GW (G0W0@PBE) gives PbSiS4 [I-4] a calculated E_gap of 1.5 eV.
DFT-LDA predicts that MgZnO2 [P4/mmm] (+1.5% biaxial strain in the (001) plane) has a calculated E_gap of 1.4 eV. Measurements on MgZnO2 (alloy, P63mc) find a band gap of 4.5 eV (film).
DFT (PBE) gives NbO [Pm-3m] (-1% biaxial strain in the (001) plane) a calculated E_gap of 0.0 eV. In experiments on unstrained NbO (NaCl type, Pm-3m), the band gap is 0 eV (a metal, no gap).
GW (G0W0@PBEsol) predicts that ZrOS [P-4m2] has a calculated E_gap of 2.3 eV.
vdW-DF-cx predicts that ZnBaAsF [P4/nmm] has a calculated E_gap of 0.4 eV.
HSE06@PBE predicts that ordered Hf0.5Zr0.5O2 [P-4m2] (+1.6% uniaxial strain along [001]) has a calculated E_gap of 6.3 eV.
PBE0@PBE predicts that BeCd2ZnSe4 [Pm] (+1.5% biaxial strain in the (100) plane) has a calculated E_gap of 2.5 eV.
HSE06@PBE gives wolframite-type WMgO4 [P2/c] (-3% biaxial strain in the (010) plane, other dimensions held) a calculated E_gap of 5.2 eV. In experiments on unstrained WMgO4 (P2/c), the band gap is 4.95 eV (77 K, excitation threshold of thermally stimulated luminescence).
GW (G0W0@PBE) predicts that CsI [Fm-3m] (+3% biaxial strain in the (001) plane) has a calculated E_gap of 5.9 eV. When unstrained CsI (Pm-3m) is measured, the band gap is 6.2 eV.
HSE06@PBE gives Li8SiGeO8 [Amm2] (+1.6% uniaxial strain along [010], other dimensions held) a calculated E_gap of 6.4 eV.
LAK predicts that NbIr2FeO8 [Imm2] has a calculated E_gap of 0.0 eV.
DFT-LDA predicts that Mn3Cd2O8 [C2/m] (+3% biaxial strain in the (010) plane) has a calculated E_gap of 0.4 eV.